Calculated properties

* KAgCdSe2 (Cmme): r2SCAN+rVV10 atomic volume 27 Å³/atom
* RhBa₂SbO₆ (Fm-3m): r2SCAN meta-GGA atomic volume 13 Å³/atom
* AlCuPd₂ (P4/mmm): r2SCAN meta-GGA atomic volume 14 Å³/atom
* LaAu8Al4 (I4/mmm): r2SCAN meta-GGA atomic volume 18 Å³/atom
* Ba₆As₃O (Cmc2₁): r2SCAN+rVV10 atomic volume 38 Å³/atom
* SrScMgPt2 (I-4m2): r2SCAN meta-GGA atomic volume 22 Å³/atom
* (CH₆N₃)(BF₄) (R3m): r2SCAN+rVV10 atomic volume 9 Å³/atom [expt.: volume 9.73 Å³/atom (diffraction)]
* TiSmGe (P4/nmm): r2SCAN meta-GGA atomic volume 22 Å³/atom [expt.: volume 21.45 Å³/atom (diffraction)]
* Zn₂AgMgLa₄ (R-3m): r2SCAN meta-GGA atomic volume 28 Å³/atom
* CuPt₆Cr (P4/mmm): r2SCAN meta-GGA atomic volume 15 Å³/atom
* Pd₂ScY (P4/mmm): r2SCAN meta-GGA atomic volume 20 Å³/atom
* ScMn6GaSn5 (P-6m2): r2SCAN meta-GGA atomic volume 18 Å³/atom
* Sc4Co3Pt (Pmmm): r2SCAN meta-GGA atomic volume 16 Å³/atom
* ZnPd₂Sr₂ (C2/c): r2SCAN meta-GGA atomic volume 24 Å³/atom
* Na3EuF6 (R-3): r2SCAN meta-GGA atomic volume 15 Å³/atom
* SnMgBa (P4/nmm): r2SCAN meta-GGA atomic volume 33 Å³/atom
* GaLu₅S₉ (P-1): r2SCAN meta-GGA atomic volume 24 Å³/atom [expt.: volume 23.80 Å³/atom (293 K, diffraction)]
* orthorhombic zinc tin nitride (Pna2₁): r2SCAN meta-GGA atomic volume 13 Å³/atom
* Ac2SeCl2 (R-3m): r2SCAN+rVV10 atomic volume 31 Å³/atom
* Ca5InAl2 (I4/mcm): r2SCAN meta-GGA atomic volume 32 Å³/atom
* GaMgLaCa (F-43m): r2SCAN meta-GGA atomic volume 28 Å³/atom
* CoTeSe₂ (P2₁/m): r2SCAN+rVV10 atomic volume 23 Å³/atom
* MgFr₂F₄ (I4/mmm): r2SCAN meta-GGA atomic volume 20 Å³/atom
* Ag₄Mg₂LaCa (R-3m): r2SCAN meta-GGA atomic volume 23 Å³/atom